Computed values

Within rVV10, PbZnSSe (space group P63mc) (under 3 GPa) (remark: without LO-TO splitting) is found to have a highest-frequency Γ mode without LO–TO splitting of 254 cm⁻¹.
Within r2SCAN+rVV10, Al3PAsSb (space group C222) is found to have a calculated minimum direct band gap of 1.350 eV.
Within OFR2, ordered Cs0.5Rb0.5Au (space group P4/mmm) is found to have an enthalpy of formation of -0.24 eV atom⁻¹.
Within PBEsol, Pd3Co2CuIn6 (space group R-3) is found to have a N(E) within ~0.4 eV of EF of 0.611 states/eV per atom, a Voigt–Reuss–Hill shear modulus of 20.16 GPa, a Young's modulus (Voigt–Reuss–Hill average) of 56.88 GPa, a C11 of 112.7 GPa, a C12 of 102.1 GPa and a C13 of 92.54 GPa.
Within rev-vdW-DF2, Zr2TaRh (space group P4/mmm) is found to have a V/N of 18.7 Å³/atom.
MoVS2Se2 (space group P3m1) (under 1 GPa) was studied in rVV10, where its calculated bandgap equals 0.00 eV.
famatinite Cu3SbS4 was studied in HSE06, where its V/N equals 19.7 Å³/atom. In experiments on Cu3SbS4 (I-42m), the volume is 19.49 Å³/atom (diffraction).
alpha-Ga2O3 was studied in PBEsol, where its calculated minimum direct band gap equals 2.953 eV. Experiment gives it a smallest direct gap of 5.3 eV (α (corundum)).
La4S2TeSeH4 (space group C2/m) (ε_biax = +0.75% in the (010) plane) was studied in DSH+SOC, where its calculated bandgap equals 2.89 eV.
ZnTa2O6 (space group C2) was studied in HSE06, where its transverse elastic wave velocity in the polycrystal equals 2.748 km/s and its Debye temperature (elastic) equals 392.4 K.
Within PBEsol, K2CoF2Br2 (space group C2/m) (+2% biaxial strain in the (001) plane, other dimensions held) is found to have a maximum local spin moment of 2.440 μB and a ⟨σ∥⟩ (tension positive) of 1.159 GPa.
Within MACE-MPA-0 (machine-learned potential), RuPdGaAl (space group F-43m) is found to have a Voigt–Reuss–Hill shear modulus of 69.67 GPa, a Young's modulus (Voigt–Reuss–Hill average) of 186.5 GPa, a C11 of 260.7 GPa, a C12 of 158.6 GPa, a C44 of 85.78 GPa and a VRH Poisson's ratio of 0.339.
Within r2SCAN+D3(BJ), Mg4Cl3FAt4 (space group I-42m) is found to have a lowest q = 0 optical phonon frequency ν_opt (minus sign if imaginary) of -107.7 cm⁻¹.
Within DD-r2SCANH, TaGaSeCl4 (space group C2) is found to have a calculated minimum direct band gap of 3.658 eV.
Within N12-SX, KLiCdTe2 (space group I-4m2) is found to have a CBM effective mass of 0.18 m₀.
montroydite (HgO) (space group Pnma) (ε_biax = -2% in the (001) plane) was studied in HSE06+D3, where its V/N equals 16.9 Å³/atom. As measured, unstrained HgO (Pnma) has a volume of 16.07 Å³/atom (diffraction).
Within r2SCAN, ordered Ta0.5Nb0.5SiAs (space group P4mm) is found to have a ρ0 × λ (∥ c) of 45.02 10⁻¹⁶ Ω m².
Sr6Ir3Zn2Cd (space group Cm) was studied in HSE06, where its enthalpy of formation equals -0.25 eV atom⁻¹.
SrYAu2Ga2 (space group P-3m1) was studied in rSCAN (remark: doubtful: it includes the strain energy of another functional's geometry), where its enthalpy of formation equals -0.83 eV atom⁻¹.
Within Stillinger-Weber (force field), cubic CdS (space group F-43m) (ε_biax = +2% in the (111) plane) is found to have a V/N of 25.6 Å³/atom. In experiments on unstrained CdS (F-43m), the volume is 24.81 Å³/atom (diffraction).
Within PBEsol, Mg2ScPb (space group P4/mmm) (on the lattice of Mg2ScSn) (remark: without LO-TO splitting) is found to have a highest-frequency Γ mode without LO–TO splitting of 271 cm⁻¹.
MgLu3O (space group R-3m) (lattice parameters set to MgGd3O values) was studied in PBEsol, where its average distance from each atom to its closest neighbor equals 2.606 Å and its mean bond length between the Lu site and its 2 nearest neighbours equals 2.408 Å.
Within PBEsol, ordered YSc0.5Al0.5N2 (space group Pmmm) is found to have an enthalpy of formation of -1.51 eV atom⁻¹.
In3Ga4NAs6 (space group Cm) was studied in PET-OMat-S (machine-learned potential), where its enthalpy of formation equals -0.21 eV atom⁻¹.
RbNaCdF6 (space group P312) ([11-20]–[0001] shear strain: +1.5%) was studied in HSE06 (remark: doubtful: the cell isn't fully relaxed), where its N(E) within ~0.2 eV of EF equals 1.169 states/eV per atom, its total energy per atom referenced to zero strain equals -0.320 meV atom⁻¹ and its tangential stress equals 0.434 GPa.
Within LDA, RhPCl2 (space group P3m1) is found to have a V/N of 18.8 Å³/atom.
Within SevenNet-l3i5 (machine-learned potential), InGaAl4N3P3 (space group Cm) (-1.5% axial strain in the [100] direction) is found to have a V/N of 15.8 Å³/atom.
Within HSE06, CuMgZnAlTe4 (space group I-4) is found to have a calculated bandgap of 2.38 eV.
Within r2SCAN+SOC, Na2AgF3 (space group Immm) is found to have a direction-averaged hole mass mh (harmonic mean) of 2.047 m₀.
Within mBJ, MgCdZnO3 (space group P3m1) (+0.75% axial strain in the [1-100] direction) is found to have a calculated minimum direct band gap of 2.212 eV.
MgPt2Ga (space group P4/mmm) was studied in LDA (remark: doubtful), where its Fermi-surface average of vF equals 10.35 10⁵ m/s.
NaMgAsO4 (space group I-4) was studied in HSE06, where its calculated bandgap equals 5.80 eV.